Calculated properties

Experiment gives PbCu2O2 (C2/c) a volume of 15.08 Å³/atom (diffraction). Calculations on PbCu2O2 (C2/c) with optB88-vdW yield a mean atomic volume of 15 Å³ per atom.

Measurements on ICl (P21/c) find a volume of 35.72 Å³/atom (diffraction). With r²SCAN, we obtain for ICl (P2₁/c) a mean atomic volume of 37 Å³ per atom.

When CuTlSe2 (I-42d) is measured, the volume is 24.81 Å³/atom (diffraction). With HSE, we obtain for chalcopyrite CuTlSe₂ a mean atomic volume of 26 Å³ per atom.

Experimentally, Ca2Ge (P63mc) has a volume of 31.39 Å³/atom (diffraction). Calculations on orthorhombic Ca₂Ge with BEEF-vdW yield a mean atomic volume of 29 Å³ per atom.

Calculations on Na3Si17 (Fd-3m) with r²SCAN yield a mean atomic volume of 20 Å³ per atom.

Experimentally, CrSi2 (P6222) has a volume of 12.02 Å³/atom (diffraction). With r²SCAN+rVV10, we obtain for hexagonal CrSi₂ a mean atomic volume of 12 Å³ per atom.

As measured, Re2O7 (P212121) has a volume of 14.38 Å³/atom (diffraction). With GGA-PBEsol, we obtain for Re₂O₇ (P2₁2₁2₁) a mean atomic volume of 15 Å³ per atom.

Experimentally, Pd3Ta (I4/mmm) has a volume of 15.01 Å³/atom (diffraction). With LDA, we obtain for D022 Pd₃Ta (I4/mmm) a mean atomic volume of 15 Å³ per atom.

Experimentally, Sr2SnS3F2 (Pnma) has a volume of 20.79 Å³/atom (diffraction). Calculations on Sr2SnS3F2 (Pnma) with B3LYP yield a mean atomic volume of 22 Å³ per atom.

Measurements on CuCl (F-43m) find a volume of 19.90 Å³/atom (diffraction). Calculations on nantokite (CuCl) with r²SCAN yield a mean atomic volume of 19 Å³ per atom.

When TaLiO3 (R3c) is measured, the volume is 10.56 Å³/atom (diffraction). With vdW-DF2, we obtain for ferroelectric TaLiO₃ (R3c) a mean atomic volume of 11 Å³ per atom.

When VIr (Cmmm) is measured, the volume is 13.67 Å³/atom (diffraction). With GGA-PBE, we obtain for α-VIr (Cmmm) a mean atomic volume of 14 Å³ per atom.